C14H8ClNO2 in P2_12_12_1 by r²SCAN+D3(BJ) => volume 10.4 Å³/atom; vs expt.: volume 10.99 Å³/atom (294 K, diffraction)
Ga5N3As2 in I4/mmm by PBEsol => volume 13.9 Å³/atom
V3IrN in Pm-3m by r2SCAN => volume 11.8 Å³/atom
C4H10F4GeS2 in P2_1/c by r²SCAN+D3(BJ) => volume 9.9 Å³/atom; vs expt.: volume 10.28 Å³/atom (120 K, diffraction)